DFT results

At the r²SCAN level, CrNi₂Ga₂ (C2/m, #12) shows a formation energy of -0.30 eV/atom.
According to r²SCAN, ZrMoMn (Imma, #74) (non-spin-polarized) has a calculated band gap of 0.00 eV.
According to r2SCAN+U, MnAlZr₂O₅N (P31m, #157) has a formation energy of -2.88 eV/atom.
According to r²SCAN, CaMn₄C₄ (I4/m, #87) has a formation energy of -0.01 eV/atom.
According to r2SCAN+rVV10, Ge₃SiTe₅ (P3̄, #147) has a volume of 28.7 Å³/atom.
At the r2SCAN+rVV10 level, LiZnIn₃Bi₄(011̄2) surface (P3m1, #156) shows a surface energy of 0.36 J/m2.
Experiment gives YPO4 (I41/amd) an optical gap of 8.55 eV (powder, 7 K, exciton peak in VUV luminescence excitation spectrum). According to r²SCAN, YPO₄ (P6̄2m, #189) has a calculated least direct gap of 4.51 eV.
According to r²SCAN, LaTi₄Pd₂ (P4/nmm, #129) has a formation energy of -0.33 eV/atom.
According to r²SCAN, Ca₄AgO₅ (C2/m, #12) has a formation energy of -2.60 eV/atom.
According to r²SCAN, YSi5 (R-3m) has a formation energy of -0.26 eV/atom.
At the r2SCAN+U level, Cu₂MnFeIn₂O₈ (P2₁/m, #11) shows a calculated least direct gap of 1.58 eV.
According to r²SCAN, V₂P (Pnnm, #58) has a largest atomic moment of 0.82 μB, a magnetisation of 0.00 T and a size of the spin polarisation at Fermi level of 0.00 %.